Computed values

When Ca3SiO (Imma) (+1% uniaxial strain along [100]) is calculated with DFT (LDA), the ΔE vs. the undeformed cell is 0.821 meV per atom and the applied uniaxial stress (σ > 0 for tension) is 1.353 GPa. We ran PET-OMat-S (machine-learned potential) on PtCuAl3 (I4mm) and found that its elastic stiffness c11 is 130.6 GPa, its elastic stiffness c12 is 132.2 GPa, its elastic stiffness c13 is 97.98 GPa, its elastic stiffness c33 is 240.9 GPa and its elastic stiffness c44 is 57.83 GPa. We ran hybrid DFT (HSE06) on rhombohedral BiFeO3 (R3c) (+1.8% shear strain between [0001] and [11-20]) and found that its electron band mass is 2.05 m₀. When beta-cristobalite SiO2 (I-42d) is calculated with DD-r2SCANH, the calculated minimum direct band gap is 10.57 eV. Measurements on SiO2 (P42/mnm) find an optical gap of 8.75 eV (single crystal, 290 K, optical absorption threshold). When V2Au3Zn (P4/mmm) is calculated with DFT (r2SCAN) (remark: not the ground state; doubtful), the E_f is 0.0 eV/atom. When PdSn3 (Pmmn) (+1% biaxial strain in the (001) plane, other dimensions held) is calculated with DFT (r2SCAN), the ΔE vs. the undeformed cell is 1.959 meV per atom and the half-trace of the in-plane stress tensor (compression negative) is 1.347 GPa. When ordered Mg0.25Hg0.5Zn0.25Se (R3m) is calculated with SCAN0, the calculated bandgap energy is 1.7 eV. We ran DFT (PBEsol) on La3Ru2Sn3 (C2/m) and found that its electronic density of states near the Fermi level (within about 0.2 eV) is 0.588 states/eV per atom, its Voigt–Reuss–Hill shear modulus is 36.15 GPa, its aggregate Young's modulus Y (VRH) is 93.30 GPa, its isotropic Poisson ratio (VRH) is 0.290, its polycrystalline longitudinal sound velocity is 3.890 km/s and its isotropic aggregate VS is 2.114 km/s. When TiW2Al6 (C222) is calculated with PBEsol+DMFT, the largest lasting magnetic moment of any d shell in the paramagnetic regime is 0.344 μ_B, the largest instantaneous d-shell magnetic moment is 1.673 μ_B and the quasiparticle mass renormalization is 1.122. We ran SCAN on Hf2NbMn3 (R-3m) and found that its net magnetization is 0.7 μB/atom. We ran HISS on Ba2MnNiAs2N (P1) (spins up-up-down) and found that its calculated bandgap energy is 0.0 eV. When BaSrAl2F10 (C2) (on the lattice of BaSrGa2F10) is calculated with sX-LDA, the calculated bandgap energy is 8.8 eV. We ran HSE12 on Ga5Al3Se5S3 (P3m1) (at 4.5 GPa) and found that its calculated bandgap energy is 1.5 eV. We ran TM on Mg4Hg2STe5 (P3m1) and found that its volume is 25 Å³ per atom. We ran GW (G0W0 from r2SCAN) on Cd6S2Se3Te (Cm) (-1.6% biaxial strain in the (001) plane) and found that its calculated bandgap energy is 1.3 eV. We ran hybrid DFT (HSE06) on Sn2Cd3Se3Te2 (R3m) and found that its calculated bandgap energy is 1.2 eV. We ran DFT (PBEsol) on In7P3As3Sb (Imm2) and found that its Voigt–Reuss–Hill shear modulus is 26.93 GPa, its aggregate Young's modulus Y (VRH) is 69.87 GPa, its isotropic Poisson ratio (VRH) is 0.297, its empirical Vickers hardness estimate is 4.066 GPa, its polycrystalline longitudinal sound velocity is 4.198 km/s and its isotropic aggregate VS is 2.254 km/s. When FeCo7 (Fm-3m) is calculated with MEAM (force field), the volume is 11 Å³ per atom. When CsSrP (P4/nmm) (on the lattice of CsCaP) is calculated with hybrid DFT (HSE06), the calculated minimum direct band gap is 2.233 eV, the Voigt–Reuss–Hill shear modulus is 11.55 GPa, the aggregate Young's modulus Y (VRH) is 30.75 GPa, the elastic stiffness c11 is 50.72 GPa, the elastic stiffness c12 is 17.95 GPa and the elastic stiffness c13 is 21.63 GPa. When HfPt2SSe5 (P3m1) is calculated with DFT (LDA), the electronic density of states near the Fermi level (within about 0.2 eV) is 0.130 states/eV per atom. We ran MACE-MPA-0+D3(BJ) (machine-learned potential) on Na2MnSiSe4 (P-4) (+0.5% biaxial strain in the (100) plane) (remark: doubtful: the cells may differ in a second way, such as a distortion that only some of them made, so their differences needn't come from the stated change) and found that its ΔE vs. the undeformed cell is -7.008 meV per atom and its half-trace of the in-plane stress tensor (compression negative) is 0.659 GPa. We ran hybrid DFT (HSE06) on SrRhIrGe2 (I-4m2) (+1.5% biaxial strain in the (110) plane) and found that its electronic density of states near the Fermi level (within about 0.2 eV) is 0.191 states/eV per atom. When Y4SiO8 (C2/m) is calculated with hybrid DFT (HSE06), the calculated minimum direct band gap is 5.217 eV. When FeCo3Si2 (C2/m) (at 10 GPa) is calculated with DFT (PBEsol), the lattice constant a is 6.608 Å, the b is 3.819 Å, the unit-cell edge length c is 4.813 Å, the density ρ is 7.897 g/cc, the average nearest-neighbour interatomic distance is 2.292 Å and the shortest bond length from Co to its first coordination sphere is 2.234 Å.